Calculated properties

Formula & Space group & System & Functional & Remark & Result & experimental value \\
\hline
WC-type HfS & - & - & r²SCAN & - & cell parameter a 3.394 Å; unit cell dimension c 3.433 Å; theoretical density 10.21 g cm⁻³; mean NN distance 2.605 Å; average distance from Hf to its 6 nearest neighbors 2.605 Å & a = 3.375, c = 3.435 Å (hexagonal) \\
Mg$_{6}$In$_{2}$N & #225 & - & r²SCAN & - & cell parameter a 8.835 Å; theoretical density 3.751 g cm⁻³; mean NN distance 2.370 Å & - \\
SrMn$_{2}$Sb$_{2}$ & #164 & - & PBEsol & not the ground state & cell parameter a 4.260 Å; unit cell dimension c 7.897 Å; theoretical density 5.901 g cm⁻³; mean NN distance 2.737 Å; minimum first-shell distance around Sr 3.277 Å; maximum first-shell Sr–neighbour separation r$_{max}$ 3.277 Å & a = 4.589, c = 7.753 Å (trigonal CaAl2Si2-type, 300 K, hexagonal setting, powder XRD) \\
Si$_{3}$Te$_{4}$ & #166 & - & rVV10 & - & cell parameter a 3.990 Å; unit cell dimension c 41.21 Å; theoretical density 5.215 g cm⁻³; mean NN distance 2.798 Å & - \\
ordered AlAs$_{0.4}$Sb$_{0.6}$ & #119 & +1% biaxial strain parallel to (001) & r²SCAN & - & cell parameter a 4.274 Å; unit cell dimension c 29.59 Å; theoretical density 3.994 g cm⁻³; mean NN distance 2.575 Å; minimum first-shell distance around As 2.523 Å; maximum first-shell As–neighbour separation r$_{max}$ 2.524 Å & - \\
SnPb$_{3}$F$_{4}$Br$_{4}$ & #8 & +1.6% axial strain in the [010] direction & rVV10 & - & cell parameter a 12.22 Å; b lattice parameter 9.158 Å; unit cell dimension c 6.532 Å; theoretical density 5.823 g cm⁻³; mean NN distance 2.585 Å; minimum first-shell distance around Sn 2.201 Å & - \\
Al$_{3}$PAs$_{2}$ & #44 & under 8 GPa & r²SCAN & - & cell parameter a 3.859 Å; b lattice parameter 11.57 Å; unit cell dimension c 5.450 Å; theoretical density 3.573 g cm⁻³; mean NN distance 2.336 Å; minimum first-shell distance around Al 2.310 Å & - \\
anti-CdI2-type Ti$_{2}$O & - & - & r²SCAN & - & cell parameter a 2.951 Å; unit cell dimension c 4.816 Å; theoretical density 5.109 g cm⁻³; mean NN distance 2.140 Å; average distance from Ti to its 3 nearest neighbors 2.140 Å & a = 2.959, c = 4.845 Å (hexagonal), density = 5 g/cm³ (hexagonal, X-ray density) \\